{"compound": "TaV2", "space_group": "Cmcm, No. 63", "experiment": "TaV2 (Fd-3m): volume 15.29 Å³/atom (diffraction)", "method": "HSEsol+SOC", "cell volume per atom [A^3/atom]": 14.4}
{"compound": "BeZnSnPbAs4", "space_group": "I-4, No. 82", "method": "HSE06", "cell volume per atom [A^3/atom]": 24.3}
{"compound": "HgZn4SSe4", "space_group": "R3m, No. 160", "system": "+1% biaxial strain parallel to (10-10)", "method": "PBEsol", "cell volume per atom [A^3/atom]": 23.1}
{"compound": "Mg2Cu3S4Te", "space_group": "R3m, No. 160", "system": "uniaxially strained by -3% along [0001]", "method": "PBEsol", "cell volume per atom [A^3/atom]": 20.2}
{"compound": "RbAlCl6", "space_group": "P1, No. 1", "method": "r2SCAN", "cell volume per atom [A^3/atom]": 33.5}
{"compound": "LaInS2", "space_group": "P63/mmc", "method": "HSE06", "cell volume per atom [A^3/atom]": 29.1}
{"compound": "CuAuSn", "space_group": "I4/mmm, No. 139", "system": "+0.5% biaxial strain parallel to (001)", "method": "HSE06", "cell volume per atom [A^3/atom]": 18.4}
{"compound": "3R-niobium(IV) selenide", "space_group": "R3m, No. 160", "system": "-0.5% biaxial strain parallel to (0001)", "experiment": "unstrained NbSe2 (R3m): volume 21.62 Å³/atom (diffraction)", "method": "LDA", "cell volume per atom [A^3/atom]": 20.5}